When As4S5 (space group P21) is calculated with DD-RSH-CAM with spin-orbit coupling, the calculated excess of the least direct gap over the band gap by DD-RSH-CAM is 0.13 eV.

We ran HSE on As1 Cd3 Cl3 (space group Pnma) and found that its calculated least direct gap is 2.55 eV and its calculated band gap with spin-orbit coupling is 2.46 eV.

When Cu2ZnSiTeS3 (space group P1) is calculated with HSE, the calculated band gap is 2.32 eV.

We ran LDA on Si1 Te1 Zr1 (space group P4/nmm) and found that its shear modulus is 58 GPa and its Young's modulus is 140 GPa.

We ran r2SCAN, with independent particles on Au3 Ni1 Sc4 (space group P4/mmm) and found that its film's extinction coefficient k at 365 nm is 1.70 and its film's refractive index n at 365 nm is 2.65.

We ran r²SCAN on Au5 Pt4 (space group I4/mmm) and found that its share of sunlight that a flat surface absorbs is 24 %, its plasmonic quality −ε1/ε2 at 1550 nm is 1.15, its reflectance at 1550 nm is 87 % and its contrast of the reflectance between polarisations at 1550 nm is 2 points.

We ran r2SCAN+rVV10 on Zr3AlO (space group Cmcm) and found that its volume is 17.1 Å³ per atom.

We ran G0W0 with spin-orbit coupling on Be1 Ge1 N2 (space group Pna21) and found that its calculated band gap is 5.60 eV. Experiment gives Be1 Ge1 N2 (Pmc21) a band gap of 4.9 eV (powder, diffuse reflectance).

When Ag2 S2 Te1 (space group C2/m) is calculated with r2SCAN+rVV10, the ratio of the second-greatest to the greatest of the three principal plasma energies is 0.95, the share of sunlight that a flat surface absorbs is 63 %, the transmittance of daylight through a film 200 nm thick is 0.00 %, the plasmonic quality −ε1/ε2 at 555 nm is 0.00, the reflectance at 555 nm is 40 % and the contrast of the reflectance between polarisations at 555 nm is 31 points.

When Na1 Nb1 Rb2 S4 (space group Fddd) is calculated with r2SCAN+rVV10 with independent particles and HSE06's gap, at 589 nm, the birefringence at 589 nm, if that lies below the direct gap is 0.034 and the refractive index at 589 nm, if that lies below the direct gap is 2.10.

We ran Boltzmann equation in r2SCAN+rVV10 on CuTaS3 (space group Pnma) (temperature: 300, grain: 20) and found that its mean lattice thermal conductivity at 300 K by the Boltzmann equation in r2SCAN is 8.60 W/(m K), its lattice thermal conductivity in its worst direction at 300 K by the Boltzmann equation in r2SCAN is 4.38 W/(m K), its ratio of the best direction's lattice thermal conductivity to the worst's at 300 K by the Boltzmann equation in r2SCAN is 3.85, its mean width of the phonons, as a share of their frequency, at 300 K by the Boltzmann equation in r2SCAN is 1.70 %, its share of the lattice thermal conductivity that is tunnelling between modes at 300 K by the Boltzmann equation in r2SCAN is 1.00 % and its mean lattice thermal conductivity in grains of 20 nm at 300 K by the Boltzmann equation in r2SCAN is 2.09 W/(m K).

When As1 Ge1 Se1 (space group Pnna) is calculated with HSE, the calculated least direct gap is 2.38 eV and the calculated band gap with spin-orbit coupling is 2.25 eV.

We ran r²SCAN on the (10-2) surface plane of Hg1 Mg2 Se5 Zn2 (space group C2) and found that its surface energy is 0.41 J/m².

We ran r²SCAN on C2 Er1 Fe1 (space group Amm2) and found that its formation energy is -0.31 eV per atom.

We ran r²SCAN on the (101) surface of V5C2 (space group P-1) and found that its work function is 3.45 eV.

We ran r2SCAN+U on lithiophilite (LiMnPO4) and found that its largest atomic moment is 4.24 μB, its magnetisation is 0.00 T and its lead of parallel spins over the best other order is -13 meV per magnetic atom. As measured, it has an ordered moment of 5.2 μB (olivine, for Mn, neutron diffraction).